First-principles data

PtTe2 [P-3m1], -1% uniaxial strain along [11-20]
functional: GGA-PBEsol
remark: doubtful: it relaxed to a cell whose proportions differ from the given one's by over 8%
calculated band gap: 0.0 eV
lab value: PtTe2 (1T monolayer, P-3m1): band gap 0.51 eV (monolayer, film, scanning tunneling spectroscopy)

La4NiIn3 [Pmm2]
functional: GGA-PBEsol
energy of formation: -0.4 eV/atom